DFT results

## Cd3Hg3S4Se2 (P1), 2/2 superlattice
DFT (r2SCAN) results
ΔHf: -0.49 eV atom⁻¹

## Ti4ZnRh (P4/mmm), 1/1 superlattice
hybrid DFT (HSE06) results
calculated VBM–CBM gap: 0.00 eV

## Mg2Ga2S5, 2D slab, parallel-stacked bilayer with S directly above non-interfacial S
r2SCAN+D3(BJ) results
ionisation energy: 5.74 eV

## Ba2MoWO8 (I-4), 1/1 superlattice
MS2 results
remark: doubtful: it includes the strain energy of another functional's geometry
ΔHf: -2.60 eV atom⁻¹

## Rh6FeIr (P-3m1), 2/2 superlattice
TM results
remark: doubtful: it includes the strain energy of another functional's geometry
ΔHf: -0.01 eV atom⁻¹

## ordered Hf0.5Ti0.5Pd3 (P4/mmm), 2/2 superlattice
DFT (r2SCAN) results
cell volume per atom: 15.3 Å³ per atom

## Li2MnCl4 (Cmmm)
hybrid DFT (HSE06) results
calculated VBM–CBM gap: 4.70 eV

## Ca2MgBeSb2H2 (P3m1), 1 + 1 superlattice
GLLB-SC results
average electron effective mass: 0.35 mₑ

## Ti6NbMoCu4 (Pmmm), 2/2 superlattice
DFT-PBEsol results
density of states within about 0.4 eV of the Fermi energy: 1.167 states/eV per atom
degree of spin polarisation around EF: 2.54 %
largest on-site spin moment: 0.575 μB

## HfPb2 (Cmcm)
DFT (r2SCAN) results
calculated VBM–CBM gap: 0.00 eV

## AgRuRh2Co2 (Pmm2), 1/1 superlattice
DFT (r2SCAN) results
density of states within about 0.4 eV of the Fermi energy: 0.969 states/eV per atom
degree of spin polarisation around EF: -24.61 %
largest on-site spin moment: 2.099 μB

## Ti2Nb2MoCo3 (P4mm), 2 + 2 superlattice
PET-OMat-S (machine-learned potential) results
elastic Debye temperature θD: 347.5 K

## Po3Bi2, sheet
DFT (LDA) results
ΔHf: -0.02 eV atom⁻¹

## Ir2Sn2SeS (Pc), 2/2 superlattice
DFT-PBEsol results
remark: doubtful
hole effective mass (harmonic mean over directions): 0.342 mₑ

## CaCe3Se2S2 (Cmmm), 1 + 1 superlattice
TM results
largest on-site spin moment: 0.949 μB

## Zr2NbVC2N2 (P2/m), 2/2 superlattice
DFT-PBEsol results
cell volume per atom: 11.0 Å³ per atom

## TiNbPt2Si2 (P21/c), 2/2 superlattice
WC results
remark: doubtful: the average over energy may be far from the value at the Fermi level itself, and can even change the other way
density of states within about 0.4 eV of the Fermi energy: 0.555 states/eV per atom

## Fe3Ru (P63/mmc)
SevenNet-0 (machine-learned potential) results
compression modulus: 140 GPa

## Ga2AlInPAs3 (Pm), 1/1 superlattice
DFT (r2SCAN) results
calculated VBM–CBM gap: 1.06 eV

## Ba2La4FeCo (R3m), 1/1 superlattice
vdW-DF3-opt1 results
density of states within about 0.4 eV of the Fermi energy: 1.178 states/eV per atom

## Co2AsTe2, 2D slab, bilayer, parallel stacking, Te over Co
r2SCAN+D3(BJ) results
calculated VBM–CBM gap: 0.00 eV

## AgGaSeS (Pmm2), 1/1 superlattice
DFT (r2SCAN) results
Hill shear modulus: 19.88 GPa
Young's modulus (Voigt–Reuss–Hill average): 53.97 GPa
polycrystalline Poisson's ratio ν (Hill average): 0.358
longitudinal sound velocity vl (polycrystalline): 4.157 km s⁻¹
transverse wave speed cT in a polycrystalline solid: 1.957 km s⁻¹
elastic Debye temperature θD: 230.3 K

## HfRhPdAg (Pmmm)
DFT (r2SCAN) results
reflectance at 589 nm: 59.37 %
refractive index at 589 nm: 5.689
extinction coefficient at 589 nm: 3.356
extinction coefficient at 193 nm: 1.993

## AgPN2 (I-42d)
PET-OMat-S+D3(BJ) (machine-learned potential) results
compression modulus: 187 GPa

## Pt2Al (I4/mmm)
DFT (r2SCAN) results
cell volume per atom: 14.6 Å³ per atom

## ordered In0.5Al0.5Sb (P63mc)
DFT-PBEsol results
cell volume per atom: 29.2 Å³ per atom

## davemaoite (CaSiO3) (Pm-3m)
DFT (r2SCAN) results
cell volume per atom: 9.1 Å³ per atom
expt.: CaSiO3 (P-1): volume = 12.18 Å³/atom (diffraction)

## Ca4Co3Ir3Pb2 (R-3m), 1/1 superlattice
BEEF-vdW results
magnetic moment: 0.27 μ_B/atom

## SnGeO4 (Cmmm), 1 + 1 superlattice
hybrid DFT (HSE06) results
average distance from Ge to its 6 nearest neighbors: 1.914 angstrom

## CrMnP2 (Pmn21)
HSE12 results
density of states within about 0.4 eV of the Fermi energy: 0.104 states/eV per atom
degree of spin polarisation around EF: -76.58 %
largest on-site spin moment: 3.017 μB

## AgCuGa2Se2Te2 (C2)
PET-OMat-S+D3(BJ) (machine-learned potential) results
cell volume per atom: 25.8 Å³ per atom

## Zr4In2AlGa (Cmmm), 1/1 superlattice
r2SCAN+rVV10 results
density of states within about 0.4 eV of the Fermi energy: 0.625 states/eV per atom